When struvite-type TlMgPO4·6H2O is calculated with r2SCAN+rVV10, the theoretical least direct gap slope with log volume is -5.81 eV and the hydrostatic bulk modulus is 50.6 GPa.

When Li(N2H4)(BH4) [Cc] is calculated with r2SCAN+rVV10, the theoretical least direct gap slope with log volume is -0.58 eV and the hydrostatic bulk modulus is 16.8 GPa.

We ran r2SCAN+rVV10 on (NH4)2Zn2P6O18·8H2O [P-1] and found that its theoretical least direct gap slope with log volume is -3.38 eV and its hydrostatic bulk modulus is 38.9 GPa.

When MnSb4Se7 [C2/m] is calculated with r2SCAN+rVV10, the theoretical least direct gap slope with log volume is 1.04 eV, the log moment slope with log volume is 0.05 and the hydrostatic bulk modulus is 30.6 GPa.

When Gd2Mn3Sb4S12 [P-1] is calculated with r²SCAN, the theoretical least direct gap slope with log volume is 3.17 eV, the log moment slope with log volume is 0.07 and the hydrostatic bulk modulus is 43.6 GPa.

When C6H7N3OS [P-1] is calculated with r2SCAN+rVV10, the theoretical least direct gap slope with log volume is 0.88 eV and the hydrostatic bulk modulus is 13.9 GPa.

When LiBa2AlS4 [P2_1/m] is calculated with r2SCAN+rVV10, the theoretical least direct gap slope with log volume is 3.85 eV and the hydrostatic bulk modulus is 47.7 GPa.

We ran r²SCAN on Y2Ti2O7 [Cmc21] and found that its theoretical least direct gap slope with log volume is -0.99 eV and its hydrostatic bulk modulus is 151 GPa. As measured, Y2Ti2O7 (Fd-3m) has a bulk modulus of 170.7 GPa (single crystal, resonant ultrasound spectroscopy).

When Ag2CuF4 [C2/m] is calculated with r²SCAN, the theoretical least direct gap slope with log volume is 0.03 eV, the log moment slope with log volume is 0.04 and the hydrostatic bulk modulus is 54.1 GPa.

We ran r2SCAN+rVV10 on tin(II) sulfate [P-1] and found that its theoretical least direct gap slope with log volume is 2.74 eV and its hydrostatic bulk modulus is 25.2 GPa.

We ran r2SCAN+U on MnScF7 [P2_1] and found that its theoretical least direct gap slope with log volume is -2.09 eV, its log moment slope with log volume is 0.03 and its hydrostatic bulk modulus is 48.1 GPa.

When Na2Tm2B2TeO10 [P21/c] is calculated with r²SCAN (remark: 4f levels left out), the theoretical least direct gap slope with log volume is -3.59 eV and the hydrostatic bulk modulus is 114 GPa.

When Ni5Cr(PO4)6 [R3] is calculated with r2SCAN+U, the theoretical least direct gap slope with log volume is -0.31 eV, the log moment slope with log volume is 0.67 and the hydrostatic bulk modulus is 111 GPa.

We ran r²SCAN on SrCaZnP2 [Cmc21] and found that its theoretical least direct gap slope with log volume is -1.69 eV and its hydrostatic bulk modulus is 43.3 GPa.

We ran r²SCAN on YScO2S [P4mm] and found that its theoretical least direct gap slope with log volume is -3.01 eV and its hydrostatic bulk modulus is 107 GPa.

We ran r²SCAN on Sc4SeS5 [C2/m] and found that its theoretical least direct gap slope with log volume is 3.76 eV and its hydrostatic bulk modulus is 52.9 GPa.

We ran r²SCAN on CsRbC2 [Pnma] and found that its theoretical least direct gap slope with log volume is 0.06 eV and its hydrostatic bulk modulus is 17.6 GPa.

When Ce2SiS5 [P2_1/c] is calculated with r²SCAN, the theoretical least direct gap slope with log volume is -0.97 eV and the hydrostatic bulk modulus is 60.6 GPa.

We ran r2SCAN+U on Ba2FeScO5 [Cmc2_1] and found that its theoretical least direct gap slope with log volume is 0.71 eV, its log moment slope with log volume is 0.05 and its hydrostatic bulk modulus is 85.3 GPa.

When TaIrS4 [Pmn2_1] is calculated with r2SCAN+rVV10, the theoretical least direct gap slope with log volume is 1.58 eV and the hydrostatic bulk modulus is 35.2 GPa.

When RbTbZnTe3 [Cmcm] is calculated with r2SCAN+rVV10 (remark: 4f levels left out), the theoretical least direct gap slope with log volume is 0.96 eV and the hydrostatic bulk modulus is 21.8 GPa.

We ran r2SCAN+U on Mg2NiNb2O8 [C2/c] and found that its theoretical least direct gap slope with log volume is 3.49 eV, its log moment slope with log volume is -0.03 and its hydrostatic bulk modulus is 155 GPa.

We ran r2SCAN+rVV10 on GeAs2Se4 [R-3m] and found that its theoretical least direct gap slope with log volume is 5.31 eV and its hydrostatic bulk modulus is 38.2 GPa.

We ran r²SCAN on AgZnPS4 [I-4] and found that its theoretical least direct gap slope with log volume is 1.33 eV and its hydrostatic bulk modulus is 40.3 GPa.

We ran r2SCAN+U on cubic nickel monoxide and found that its theoretical least direct gap slope with log volume is -1.40 eV, its log moment slope with log volume is 0.13 and its hydrostatic bulk modulus is 213 GPa. When it is measured, the bulk modulus is 205 GPa.

When TlMgAsO4·6H2O [Pmn21] is calculated with r2SCAN+rVV10, the theoretical least direct gap slope with log volume is -3.72 eV and the hydrostatic bulk modulus is 46.6 GPa.

When KSn [I4_1/acd] is calculated with r²SCAN, the theoretical least direct gap slope with log volume is 2.06 eV and the hydrostatic bulk modulus is 14.3 GPa.

When MgGaAlTeSe3 [P1] is calculated with r2SCAN+rVV10, the theoretical least direct gap slope with log volume is -3.11 eV and the hydrostatic bulk modulus is 37.9 GPa.

We ran r2SCAN+rVV10 on CaAl2I8 [C2/m] and found that its theoretical least direct gap slope with log volume is 2.96 eV and its hydrostatic bulk modulus is 8.2 GPa.

We ran r²SCAN on AgGaAl4S8 [P-42m] and found that its theoretical least direct gap slope with log volume is 2.39 eV and its hydrostatic bulk modulus is 42.9 GPa.

We ran r2SCAN+U on Sr4V4O11 [Pm] and found that its theoretical least direct gap slope with log volume is -0.82 eV, its log moment slope with log volume is 0.18 and its hydrostatic bulk modulus is 141 GPa.

We ran r²SCAN on BaAuO2 [C2/m] and found that its theoretical least direct gap slope with log volume is -0.98 eV and its hydrostatic bulk modulus is 81.1 GPa.